tetragonal Li10 O9 Zn4 in P42/nmc / G0W0@r²SCAN / lowest direct E_g^QP (G0W0 from r2SCAN): 5.11 eV / energy of the minimum direct gap above E_g in r²SCAN-based G₀W₀: 0.00 eV
pseudocubic CdIn2Se4 / G0W0@r²SCAN / lowest direct E_g^QP (G0W0 from r2SCAN): 2.10 eV / energy of the minimum direct gap above E_g in r²SCAN-based G₀W₀: 0.00 eV [experimental value: smallest direct gap 1.65 eV (α, thermoreflectance)]
tetragonal Ag1 Lu1 Se2 in P-421m, start: r²SCAN / G0W0@r²SCAN / lowest direct E_g^QP (G0W0 from r2SCAN): 2.07 eV / energy of the minimum direct gap above E_g in r²SCAN-based G₀W₀: 0.00 eV
hexagonal In1 Te1 in P63/mmc, start: r²SCAN / G0W0@r²SCAN / lowest direct E_g^QP (G0W0 from r2SCAN): 1.15 eV / energy of the minimum direct gap above E_g in r²SCAN-based G₀W₀: 0.00 eV [experimental value: In1 Te1 (P63/mmc): band gap 1.8 eV (film, 2 layers, scanning tunnelling spectroscopy)]
rhombohedral Ca1 O3 Ti1 in R3c, start: r²SCAN / G0W0@r²SCAN / lowest direct E_g^QP (G0W0 from r2SCAN): 4.82 eV / energy of the minimum direct gap above E_g in r²SCAN-based G₀W₀: 0.09 eV [experimental value: Ca1 O3 Ti1 (orthorhombic perovskite, Pnma): smallest direct gap 3.5 eV (Gamma-Gamma, approximate)]
hexagonal Cs1 O12 Se2 V3 in P63 / G0W0@r²SCAN / lowest direct E_g^QP (G0W0 from r2SCAN): 4.44 eV / energy of the minimum direct gap above E_g in r²SCAN-based G₀W₀: 0.03 eV
InGa3SeS3 in P3m1, start: r²SCAN / G0W0@r²SCAN / lowest direct E_g^QP (G0W0 from r2SCAN): 2.18 eV / energy of the minimum direct gap above E_g in r²SCAN-based G₀W₀: 0.00 eV
defect chalcopyrite ZnGa2Te4 / G0W0@r²SCAN / lowest direct E_g^QP (G0W0 from r2SCAN): 2.23 eV / energy of the minimum direct gap above E_g in r²SCAN-based G₀W₀: 0.15 eV [experimental value: band gap 1.35 eV (defect chalcopyrite, 298 K)]
monoclinic Cl3 Y1 in C2/m / G0W0@r²SCAN / lowest direct E_g^QP (G0W0 from r2SCAN): 7.90 eV / energy of the minimum direct gap above E_g in r²SCAN-based G₀W₀: 0.09 eV
Rb3OBr in Pm-3m, start: r²SCAN / G0W0@r²SCAN / lowest direct E_g^QP (G0W0 from r2SCAN): 2.37 eV / energy of the minimum direct gap above E_g in r²SCAN-based G₀W₀: 0.00 eV
monoclinic Cl1 F2 Ge1 K1 in P21/m, start: r²SCAN / G0W0@r²SCAN / lowest direct E_g^QP (G0W0 from r2SCAN): 6.28 eV / energy of the minimum direct gap above E_g in r²SCAN-based G₀W₀: 0.04 eV
cubic BAs in F-43m, start: r²SCAN / G0W0@r²SCAN / lowest direct E_g^QP (G0W0 from r2SCAN): 4.29 eV / energy of the minimum direct gap above E_g in r²SCAN-based G₀W₀: 2.22 eV [experimental value: smallest direct gap 4.12 eV (298 K, ellipsometry)]
LuSBr in Pmmn, start: r²SCAN / G0W0@r²SCAN / lowest direct E_g^QP (G0W0 from r2SCAN): 4.62 eV / energy of the minimum direct gap above E_g in r²SCAN-based G₀W₀: 0.00 eV
tetragonal Bi2 Br1 Lu1 O4 in P4/mmm, start: r²SCAN / G0W0@r²SCAN / lowest direct E_g^QP (G0W0 from r2SCAN): 3.13 eV / energy of the minimum direct gap above E_g in r²SCAN-based G₀W₀: 0.33 eV
tetragonal Ca1 S2 Sn1 in I41/amd, start: r²SCAN / G0W0@r²SCAN / lowest direct E_g^QP (G0W0 from r2SCAN): 1.17 eV / energy of the minimum direct gap above E_g in r²SCAN-based G₀W₀: 0.03 eV
behierite (TaBO4) / G0W0@r²SCAN / lowest direct E_g^QP (G0W0 from r2SCAN): 5.66 eV / energy of the minimum direct gap above E_g in r²SCAN-based G₀W₀: 0.04 eV
rhombohedral In1 Na1 S2 in R-3m / G0W0@r²SCAN / lowest direct E_g^QP (G0W0 from r2SCAN): 3.52 eV / energy of the minimum direct gap above E_g in r²SCAN-based G₀W₀: 0.24 eV
CsInO2 in I-42d / G0W0@r²SCAN / lowest direct E_g^QP (G0W0 from r2SCAN): 3.91 eV / energy of the minimum direct gap above E_g in r²SCAN-based G₀W₀: 0.00 eV
monoclinic Li5 O8 Sc2 Ta1 in C2 / G0W0@r²SCAN / lowest direct E_g^QP (G0W0 from r2SCAN): 6.27 eV / energy of the minimum direct gap above E_g in r²SCAN-based G₀W₀: 0.19 eV
NaLi3S2 in P21/m, start: r²SCAN / G0W0@r²SCAN / lowest direct E_g^QP (G0W0 from r2SCAN): 5.83 eV / energy of the minimum direct gap above E_g in r²SCAN-based G₀W₀: 0.00 eV
cubic Cl6 Ni1 Rb2 in Fm-3m, start: r²SCAN / G0W0@r²SCAN / lowest direct E_g^QP (G0W0 from r2SCAN): 2.59 eV / energy of the minimum direct gap above E_g in r²SCAN-based G₀W₀: 0.03 eV
orthorhombic Be2 Se4 Th1 in Cccm, start: r²SCAN / G0W0@r²SCAN / lowest direct E_g^QP (G0W0 from r2SCAN): 2.20 eV / energy of the minimum direct gap above E_g in r²SCAN-based G₀W₀: 0.00 eV
orthorhombic C4 Hg1 N4 S4 Sr1 in I222, start: r²SCAN / G0W0@r²SCAN / lowest direct E_g^QP (G0W0 from r2SCAN): 4.33 eV / energy of the minimum direct gap above E_g in r²SCAN-based G₀W₀: 0.12 eV
cubic Na3PSe4 / G0W0@r²SCAN / lowest direct E_g^QP (G0W0 from r2SCAN): 2.83 eV / energy of the minimum direct gap above E_g in r²SCAN-based G₀W₀: 0.00 eV